Simulation summary

- Ti₂CuZnSi₄ (#115), on the lattice of Hf2CuZnSi4: DFT (PBEsol) average DOS within approximately ±0.2 eV of the Fermi level 0.209 states/eV per atom
- ZrSnS₃Se (#156): r2SCAN0 calculated band gap 2.04 eV
- Be₅S₄Se (#119): DFT (PBEsol) bulk modulus B 93 GPa
- Sn₂CGe (#186): DFT (PBE) D_calc 5.911 g/cm3, average nearest-neighbor distance ⟨d_NN⟩ 2.348 Å, cell length a 3.952 Å, c-axis lattice parameter 13.38 Å, mean radius of the first coordination shell around the tin site 2.328 Å
- SnGe₅Si₂ (#156), -1% uniaxial strain along [0001]: PET-OMat-S (machine-learned potential) mean atomic volume 24.2 Å3/atom
- SrSnO₃ (#74), -3% biaxial strain in the (001) plane: rigid-ion Morse (force field) (remark: without LO-TO splitting) maximum zone-center phonon frequency (no LO-TO splitting) 906 1/cm
- RbCs₄Cl₃Br₂ (#123): HSE06@PBE calculated E_g^dir 5.532 eV
- HfRu₂IrO₈ (#12), -1.2% uniaxial strain along [100]: DFT (PBE) calculated band gap 0.00 eV
- AuHgPb₈ (#21), +1.5% biaxial strain in the (010) plane: DFT (PBE) maximum distance from Hg to its first-shell neighbors 3.232 Å, strain along the (010) plane normal -1.462 %
- Ga₂AlAs₃ (#156), +1.5% biaxial strain in the (0001) plane: WC calculated E_g^dir 0.319 eV
- α-quartz GeO₂, -1.2% biaxial strain in the (0001) plane: DFT (PBE) mean atomic volume 14.1 Å3/atom [experiment: unstrained GeO2 (P3221): volume = 13.53 Å³/atom (diffraction)]
- Hg₄Se₃Te (#25): DFT-LDA bulk modulus B 54 GPa
- ScAl3C3 (P63/mmc): DFT-LDA mean atomic volume 11.1 Å3/atom [experiment: volume = 11.68 Å³/atom (diffraction)]
- FeSi (#194), started as wurtzite: DFT (PBE) (remark: doubtful) E_f 0.31 eV atom⁻¹ [experiment: FeSi (P213): formation enthalpy = -19 kcal/mol, or -0.412 eV/atom (298 K)]
- InGaN₂ (#26), +0.75% uniaxial strain along [010]: DFT (PBEsol) calculated E_g^dir 0.455 eV [experiment: In0.5Ga0.5N (alloy, wurtzite, P63mc): band gap = 1.75 eV (film, 295 K, optical absorption)]
- B1 MgS: TPSS calculated band gap 3.16 eV